DFT results

compound  space group  case  measured  functional  remark  result
MoSc6O12  R-3  -  -  DFT (r2SCAN)  -  net magnetization 0.0 μB/atom
GaMg3AgTe5  C222_1  -  -  hybrid DFT (HSE06)  -  theoretical min. direct gap 2.23 eV; theoretical energy gap including spin-orbit interaction 1.99 eV
Re4TiSi  Cmmm  -  -  a learned potential, on a structure that the potential relaxed and DFT didn't  -  volume after relaxation with a machine-learning interatomic potential instead of DFT 14.62 Å³ per atom; E_f (MLIP energy and geometry, not DFT-relaxed) -0.028 eV/atom; energy relative to competing phases from a machine-learning potential, on a geometry optimized with the potential but not with DFT 325 meV per atom
SiBAsO6  C2  -  -  r2SCAN+rVV10  -  m*_DOS,e 0.71 mₑ; m*_DOS,h 10.96 mₑ; minimum energy separation to the next conduction band for states near the CBM 1.22 eV; effective electron mass mn* in the direction of lowest mass 0.69 mₑ; largest principal value of the conduction-band effective mass tensor 0.77 mₑ; energy of the lowest opposite-spin conduction state above the conduction band minimum 0.00 eV
SnH6C2P2O6  P31c  -  -  hybrid DFT (HSE06)  -  theoretical min. direct gap 6.68 eV
IrAu7Zn8Sn8  P-42m  -  -  DFT (r2SCAN)  -  mean atomic volume 21 Å³ per atom
Sn2Pm2O7  Fd-3m  -  -  r2SCAN+rVV10  -  shear modulus G 98 GPa; modulus of elasticity 250 GPa
Ba7KSb3Te3  R3  -  -  r2SCAN+rVV10  -  net magnetization 0.0 μB/atom
Na5TlC12(BH4)2  P-3m1  -  -  r2SCAN+rVV10  -  crystal density 2.58 g/cc; energy relative to the most stable decomposition products 37 meV per atom; energy of cohesion 4.87 eV/atom; density of states at the Fermi level 0.19 per eV per atom
MoN2H2  R3m  -  -  hybrid DFT (HSE06)  -  theoretical energy band gap 2.4 eV
Rh2AuTe4  P-1  -  -  r2SCAN+rVV10  -  B0 93 GPa
Ta2HfB2C2  P6_3/mmc  -  -  DFT (r2SCAN)  -  crystal density 13.16 g/cc; energy relative to the most stable decomposition products -13 meV per atom; energy of cohesion 8.00 eV/atom; density of states at the Fermi level 0.09 per eV per atom
Pt2Ni(0001) surface  R-3m  -  -  DFT (r2SCAN)  -  work function 5.1 eV
MoBi12Sb11Te35S  P1  -  -  r2SCAN+rVV10  -  crystal density 6.97 g/cc; energy relative to the most stable decomposition products 31 meV per atom; energy of cohesion 2.83 eV/atom
IrS2  Pnma  -  -  HSE06 with spin-orbit coupling where it matters, at 300 K  -  density of states effective mass of holes calculated with the HSE06 hybrid functional 3.70 mₑ
plumbous oxide  Cmcm  -  PbO (P4/nmm): band gap = 1.94 eV (an indirect gap, at 300 K, by optical absorption, on a single crystal)  HSE06+D3  -  theoretical energy band gap 2.4 eV
SnPb7Cs8O12(01-1) surface  P1  -  -  DFT (r2SCAN)  about 0.4 eV more on a face of like energy  depth of the valence band maximum below the vacuum level in semilocal DFT 3.33 eV; semilocal EA 0.75 eV
GaIrRuTi  F-43m  interstitial H atom  -  DFT (r2SCAN)  -  binding energy of a single interstitial H atom -1.39 eV; volume occupied by a single inserted H atom 4.5 Å^3; H-induced change in net cell magnetic moment (one atom added) 0.74 μB
Au2ZnSiSe4  I-4  -  -  DFT (r2SCAN)  -  mean atomic volume 24 Å³ per atom
Fe2Ba2GeO7  Cc  -  -  r2SCAN+U  -  ΔE for the lowest-energy site swap of two unlike atoms 0.09 eV
AlLuCaO4  Pnma  -  -  r2SCAN+U ΔSCF, scaled to measurement  -  predicted lowest Ce³⁺ 4f → 5d excitation energy 2.48 eV
GaNa3P2  Ibam  -  -  DFT (r2SCAN)  -  mean atomic volume 23 Å³ per atom
CuLu2CsTeSe3  Cmcm  neutral Te vacancy, Te-rich regime  -  r2SCAN+rVV10  -  E_form 4.6 eV
barium hydride iodide  P4/nmm  -  -  r2SCAN+rVV10  -  net magnetization 0.0 μB/atom
AlNaGe  R-3m  -  -  hybrid DFT (HSE06)  -  theoretical min. direct gap 0.21 eV; theoretical energy gap including spin-orbit interaction 0.13 eV
Ga5SbAs4  P2_1  -  -  r2SCAN+rVV10  -  net magnetization 0.0 μB/atom
Sc3B4Cl  P-6m2  -  -  DFT (r2SCAN)  -  net magnetization 0.0 μB/atom
Zn2SiS4  Pnma  P on S's site  -  the study of a defect (r2SCAN, against HSE06's band edges)  -  defect formation enthalpy at mid-gap EF under the growth conditions most favourable to the defect 0.95 eV
Hf5Te4  I4/m  -  -  DFT (r2SCAN)  -  net magnetization 0.0 μB/atom
Zr6AgAu2  Fmmm  (010) surface  -  DFT (PBEsol)  -  γ_surf 1.9 J/m²
CaCdSe2  R-3m  -  -  r2SCAN+rVV10  -  mean atomic volume 24 Å³ per atom
orthorhombic zinc silicon nitride(320) surface  -  -  -  DFT (r2SCAN)  may be polar  γ_surf 2.4 J/m²